DFT results

We ran HSE06 hybrid DFT on the Zn4Pd5Ta (110) surface (P4/mmm) (8.0 Å film) and found that its theoretical energy band gap is 0.00 eV.
We ran r2SCAN meta-GGA on the Cu_In defect in VInO4-V (1 in 4) and found that its total spin magnetic moment of the cell is 2 μB and its maximum spin magnetic moment on a single atom is 0.943 μB.
We ran r2SCAN meta-GGA on V substituting for Cd in chalcopyrite CdGeP2 (I-42d) (10% V) and found that its a-axis lattice constant is 5.750 angstrom, its unit-cell parameter c is 10.78 angstrom, its average nearest-neighbor distance at the 4-coordinate dopant site is 2.425 angstrom and its volumetric strain based on volume per atom is -0.770 %.
When IrTa (Pmma) is calculated with r2SCAN+SOC, the V/N is 15.8 Å^3/atom. Experiment gives it a volume of 15.47 Å³/atom (diffraction).
We ran r2SCAN+SOC on Ru6WTi5 (Immm) (remark: doubtful: it includes the strain energy of another functional's geometry) and found that its ΔEf is -0.66 eV/atom.
When the CrMoV2 (110) surface (P4/mmm) (4.2 Å film) is calculated with r2SCAN meta-GGA, the surface formation energy is 2.97 J/m².
We ran r2SCAN meta-GGA on a neutral Te-on-Zn antisite (next to 1 S, 1 Se and 2 Te) in Zn8SSeTe6 (Pmm2) (32-atom cell, from the pure elements) and found that its E_form is 3.21 eV.
When a 2D sheet of ReMoS3Se (Cm) (1 layer) is calculated with r2SCAN+SOC (remark: doubtful: it includes the strain energy of another functional's geometry), the ΔEf is -0.59 eV/atom.
When the As_Te defect in PdCs2SeTe (Cm) (1 in 7) is calculated with HSE06 hybrid DFT, the a-axis lattice constant is 9.055 angstrom, the cell parameter along the b axis is 11.04 angstrom, the unit-cell parameter c is 3.971 angstrom, the average nearest-neighbor distance at the 2-coordinate dopant site is 2.430 angstrom and the volumetric strain based on volume per atom is -0.764 %.
We ran DFT (PBEsol) on the AgPt4 (10-11) surface (R-3m) (7.2 Å film) and found that its D(E) averaged from about 0.2 eV below to about 0.2 eV above EF is 1.329 states/eV per atom.
We ran r2SCAN meta-GGA on a 2D sheet of RhClI2 (C2/m) (2 layers) and found that its theoretical lowest direct band-gap energy E_dir is 1.419 eV.
When the AlZnMg3 (001) surface (C2/m) (8.3 Å film) is calculated with HSE06 hybrid DFT, the D(E) averaged from about 0.2 eV below to about 0.2 eV above EF is 0.304 states/eV per atom.